orthorhombic Co3V2O8: theory against experiment

### Bulk modulus
| source | value | notes |
|---|---|---|
| experiment | 122 GPa | powder, high-pressure X-ray diffraction to 9.3 GPa |
| experiment | 127 GPa | powder, high-pressure XRD to 9.3 GPa |
| r²SCAN+U | 132 GPa | calculated |

### Volume
| source | value | notes |
|---|---|---|
| experiment | 11.07 Å³/atom | diffraction |
| experiment | 11.07 Å³/atom | diffraction |
| r²SCAN+U+rVV10 | 10.94 Å³/atom | calculated |
| r2SCAN | 10.84 Å³/atom | calculated |
| r²SCAN+U | 11.06 Å³/atom | calculated |

### Density
| source | value | notes |
|---|---|---|
| experiment | 4.7 g/cm³ | orthorhombic |
| r²SCAN+U | 4.69 g/cm³ | calculated |
| r²SCAN+U+rVV10 | 4.75 g/cm³ | calculated |
| r2SCAN | 4.79 g/cm³ | calculated |